Al2InSc3N6 (No. 99) | PBE | a-axis lattice constant: 3.153 Å | cell length c: 13.17 Å
Si2CGe (No. 160) | PBE | a-axis lattice constant: 3.434 Å | cell length c: 17.96 Å
Al3CuNi2 (No. 99) | PBEsol | a-axis lattice constant: 3.016 Å | cell length c: 8.126 Å
famatinite Cu3SbS4 | PBEsol | a-axis lattice constant: 5.343 Å | cell length c: 10.65 Å; vs measured: a = 5.38 Å (298 K)
sodium indate (No. 166) | PBE | a-axis lattice constant: 3.286 Å | cell length c: 16.61 Å | density: 5.448 g/cc | mean NN distance: 2.295 Å | separation of the closest pair of atoms: 2.237 Å; vs measured: a = 3.235 Å (rhombohedral delafossite, hexagonal setting)
ordered ZnSe0.25Te0.75 (No. 160), bismuth substituting for tellurium (Bi_Te) (site 3 of 3), substituted fraction x = 1/12 | PBE | a-axis lattice constant: 4.289 Å | cell length c: 42.40 Å | mean dopant-site bond length (CN = 4): 2.694 Å | relative variation of the volume per atom: 0.380 %
Mg2SrAs2 (No. 164), indium substituting for magnesium (In_Mg), doped with 16.7% indium, biaxially strained by -3% in the ordered crystal's own (0001) plane | PBE | a-axis lattice constant: 4.311 Å | cell length c: 7.633 Å | mean dopant-site bond length (CN = 4): 2.742 Å | relative variation of the volume per atom: 0.817 %
θ-Al2O3 (C2/m) | PBEsol | a-axis lattice constant: 11.85 Å | lattice parameter b: 2.930 Å | cell length c: 5.656 Å | density: 3.554 g/cc | mean NN distance: 1.799 Å | β (conventional cell): 104.1 °; vs measured: a = 11.854, b = 2.904, c = 5.622 Å (neutron powder diffraction, on the paper's own axes), density = 3.56 g/cm³ (θ, monoclinic)
Al2In5P7 (No. 8), silicon substituting for aluminum (Si_Al) (site 1 of 2), substituted fraction x = 1/6 | PBEsol | a-axis lattice constant: 7.062 Å | lattice parameter b: 4.077 Å | cell length c: 23.31 Å | mean dopant-site bond length (CN = 4): 2.362 Å | relative variation of the volume per atom: -0.225 %
dilithium oxide (No. 166), cadmium substituting for lithium (Cd_Li), 1-in-16 doping, with +1.6% equibiaxial strain parallel to (111) | PBEsol | a-axis lattice constant: 3.294 Å | cell length c: 8.891 Å | mean dopant-site bond length (CN = 4): 2.293 Å | relative variation of the volume per atom: 12.92 %
In6Au4Rb (No. 187), copper substituting for gold (Cu_Au) (9-fold site), 12.5% Cu-doped | r2SCAN | a-axis lattice constant: 8.149 Å | cell length c: 4.459 Å | mean dopant-site bond length (CN = 9): 2.843 Å | relative variation of the volume per atom: -1.450 %
Al2Ga4P3As3 (No. 156) | r2SCAN | a-axis lattice constant: 3.923 Å | cell length c: 19.41 Å
ZrWN2 (P3) | PBEsol | a-axis lattice constant: 5.213 Å | cell length c: 5.836 Å
PbAl5Ba5 (No. 187) | PBE | a-axis lattice constant: 6.095 Å | cell length c: 11.22 Å; vs measured: a = 6.069, c = 11.12 Å (diffraction)
GaIn3PAs3 (Amm2) | PBE | a-axis lattice constant: 4.255 Å | lattice parameter b: 8.524 Å | cell length c: 12.06 Å
6H-carborundum (No. 186), nitrogen substituting for carbon (N_C) (site 2 of 3), 4.17% N-doped | PBE | a-axis lattice constant: 3.091 Å | cell length c: 15.16 Å | mean dopant-site bond length (CN = 4): 1.929 Å | relative variation of the volume per atom: -0.440 %
alpha-quartz silicon(IV) oxide | PBEsol | a-axis lattice constant: 4.958 Å | cell length c: 5.452 Å; vs measured: a = 4.91, c = 5.41 Å (quartz, powder, natural mineral in iron ore, XRD Rietveld refinement)
titanium monosilicide (No. 65), germanium substituting for silicon (Ge_Si), 6.25% Ge doping, +1.2% biaxial strain in the (100) plane | PBEsol | a-axis lattice constant: 3.582 Å | lattice parameter b: 4.176 Å | cell length c: 3.831 Å | mean dopant-site bond length (CN = 12): 2.764 Å | relative variation of the volume per atom: 0.297 %
ordered ZnS0.5Te0.5 (No. 156), iodine substituting for tellurium (I_Te) (site 2 of 2), substituted fraction x = 1/8 | PBEsol | a-axis lattice constant: 4.064 Å | cell length c: 13.31 Å | mean dopant-site bond length (CN = 4): 2.797 Å | relative variation of the volume per atom: 1.341 %
V2MoO8 (Cm) | rVV10 | a-axis lattice constant: 19.14 Å | lattice parameter b: 3.673 Å | cell length c: 4.225 Å | density: 3.643 g/cc | mean NN distance: 1.739 Å | β (conventional cell): 90.01 °
ordered InSe0.875S0.125 (No. 6), cadmium substituting for indium (Cd_In) (site 4 of 8), 12.5% Cd-doped | r²SCAN+D3(BJ) | a-axis lattice constant: 7.009 Å | lattice parameter b: 4.051 Å | cell length c: 16.46 Å | mean dopant-site bond length (CN = 4): 2.649 Å | relative variation of the volume per atom: -0.257 %
MnBiS2Cl (C2/m) | PBEsol | a-axis lattice constant: 12.25 Å | lattice parameter b: 3.835 Å | cell length c: 9.183 Å
SnGaCo3S2 (No. 166), zinc substituting for gallium (Zn_Ga), substituted fraction x = 1/4 | PBEsol | a-axis lattice constant: 5.188 Å | cell length c: 12.82 Å | mean dopant-site bond length (CN = 6): 2.680 Å | relative variation of the volume per atom: 0.050 %
SbVSe4 (No. 10) | PBE+D3(BJ) | a-axis lattice constant: 5.607 Å | lattice parameter b: 3.596 Å | cell length c: 6.698 Å | density: 6.012 g/cc | β (conventional cell): 92.37 ° | mean interlayer d-spacing: 5.603 Å
hexagonal trilithium phosphide, ε_biaxial = +2%, strain plane (0001) | PBEsol | a-axis lattice constant: 4.314 Å | cell length c: 7.497 Å; vs measured: unstrained Li3P (Na3As type, P63/mmc): a = 4.26, c = 7.58 Å
BiNa3Se4 (No. 217), antimony substituting for bismuth (Sb_Bi), substituted fraction x = 1/4 | r2SCAN | a-axis lattice constant: 7.521 Å | mean dopant-site bond length (CN = 4): 2.495 Å | relative variation of the volume per atom: -0.291 %
rock-salt lutetium monoselenide (No. 225) | PBEsol | a-axis lattice constant: 5.549 Å | density: 9.870 g/cc | mean NN distance: 2.775 Å | separation of the closest pair of atoms: 2.775 Å; vs measured: a = 5.576 Å (diffraction)
Mn2Mo3O8 (P63mc) | PBEsol (remark: not the ground state; doubtful: this method may have relaxed the cell to another structure than the given one) | a-axis lattice constant: 5.750 Å | cell length c: 10.62 Å; vs measured: a = 5.795 Å (Zn2Mo3O8 type, hexagonal)
InGa2P2Sb (P3m1) | PBEsol | a-axis lattice constant: 4.063 Å | cell length c: 10.28 Å
LiInO (No. 65), magnesium substituting for indium (Mg_In), (110) biaxial strain ε∥ = -0.8% (ordered-cell indexing), 1 of 8 sublattice sites | LDA | a-axis lattice constant: 4.112 Å | lattice parameter b: 4.172 Å | cell length c: 4.388 Å | mean dopant-site bond length (CN = 2): 1.910 Å | relative variation of the volume per atom: -0.552 %
Sn4HfS10 (No. 12) | PBE+D3(BJ) | a-axis lattice constant: 22.17 Å | lattice parameter b: 3.649 Å | cell length c: 8.655 Å | density: 4.815 g/cc | mean NN distance: 2.566 Å | β (conventional cell): 106.4 °
Al5Zn2 (No. 12), mercury substituting for zinc (Hg_Zn), substituted fraction x = 1/10 | PBE | a-axis lattice constant: 9.668 Å | lattice parameter b: 2.866 Å | cell length c: 8.398 Å | mean dopant-site bond length (CN = 12): 2.930 Å | relative variation of the volume per atom: 1.510 %